Simulation summary

At the HSE06 level, YFeF6 (space group Fm-3m) shows a cell volume per atom of 17.3 Å³/atom.
According to PET-MAD-S 1.6 (machine-learned potential), CaMg2ZnN (space group P4/mmm) has a cell volume per atom of 17.7 Å³/atom.
At the PBEsol level, Lu3In3Te5Se (space group Cm) (remark: doubtful: it relaxed to a cell whose proportions differ from the given one's by over 8%) shows a cell volume per atom of 30.4 Å³/atom.
According to r2SCAN, Au2CuSn3 (space group C2/m) has a cell volume per atom of 21.5 Å³/atom.
At the PBEsol level, Nb6Mo5Rh (space group Immm) shows a cell volume per atom of 16.2 Å³/atom.
According to r2SCAN+rVV10, Ir2Pt (space group Cmcm) has a cell volume per atom of 14.4 Å³/atom.
According to r2SCAN, TiTaCN (space group R3m) has a cell volume per atom of 10.4 Å³/atom.
According to MACE-MPA-0 (machine-learned potential), SrNi2P2 (space group I4/mmm) has a cell volume per atom of 17.1 Å³/atom.
According to HSE06, Ba2ZrTaO6 (space group Fm-3m) has a cell volume per atom of 14.2 Å³/atom.
At the PET-OMAD-S (machine-learned potential) level, Ga2AlP3 (space group C222) shows a cell volume per atom of 20.2 Å³/atom.
At the MACE-MPA-0 (machine-learned potential) level, BaCo2P4 (space group I4/mmm) shows a cell volume per atom of 17.5 Å³/atom.
According to EAM (force field), Co3AgCu3 (space group R3m) has a cell volume per atom of 12.5 Å³/atom.
According to mBEEF, Ti2Ir2SiGe (space group P-6m2) has a cell volume per atom of 14.3 Å³/atom.
According to PET-OMat-S (machine-learned potential), NbNi2Zn3 (space group P4/mmm) has a cell volume per atom of 13.4 Å³/atom.
In experiments on Ba3SnO (Pm-3m), the volume is 32.34 Å³/atom (diffraction). At the r2SCAN level, antiperovskite Ba3SnO shows a cell volume per atom of 32.6 Å³/atom.
At the PBEsol level, SnSi3 (space group P-4m2) shows a cell volume per atom of 23.3 Å³/atom.
At the PBEsol level, InGa3P4 (space group Pm-3m) shows a cell volume per atom of 17.5 Å³/atom.
At the HSE06 level, Y4InSe3 (space group I4/mmm) shows a cell volume per atom of 25.4 Å³/atom.
At the PET-OMAD-S (machine-learned potential) level, Sr2LaAl2Ge4 (space group C2/m) shows a cell volume per atom of 23.1 Å³/atom.
At the r2SCAN+D3(BJ) level, NbSn2S6 (space group R-3) shows a cell volume per atom of 22.5 Å³/atom.
At the PBEsol level, Ag2Rh2Pt5 (space group Imm2) shows a cell volume per atom of 15.0 Å³/atom.
According to HSE06, KCaAs (space group P4/nmm) has a cell volume per atom of 33.6 Å³/atom.
At the SevenNet-l3i5 (machine-learned potential) level, Ta2MoOs (space group Fm-3m) shows a cell volume per atom of 16.5 Å³/atom.
In experiments on AgInSe2 (I-42d), the volume is 27.00 Å³/atom (diffraction). According to r2SCAN, chalcopyrite AgInSe2 (space group I-42d) has a cell volume per atom of 28.1 Å³/atom.